Cd2Sn2S3Se in Pm by MACE-MPA-0 (machine-learned potential) -> cell volume per atom 23.7 A^3/atom
TaTi3Si4 in Pmmm by GGA-PBEsol -> cell volume per atom 14.6 A^3/atom
B1 InAs by GFN1-xTB (tight binding) -> cell volume per atom 19.5 A^3/atom; vs lab value: InAs (F-43m): volume = 27.79 Å³/atom (diffraction)
Ti3SiO8 in P2/m, -3.6% biaxial strain in the (001) plane by GGA-PBEsol -> cell volume per atom 9.4 A^3/atom
Cu2ZnSnSe4 in I-42m by GGA-PBEsol -> cell volume per atom 22.7 A^3/atom; vs lab value: volume = 22.93 Å³/atom (diffraction)
HfVSiGe in Pmm2, +2.4% biaxial strain in the (001) plane by GGA-PBE -> cell volume per atom 16.8 A^3/atom
Cd3Se2Te in P63mc by Stillinger-Weber (force field) -> cell volume per atom 29.7 A^3/atom
delta-MoN in P63mc, +1.5% uniaxial strain along [0001] by PET-MAD-S 1.6 (machine-learned potential) -> cell volume per atom 10.1 A^3/atom; vs lab value: unstrained MoN (P63mc): volume = 10.01 Å³/atom (diffraction)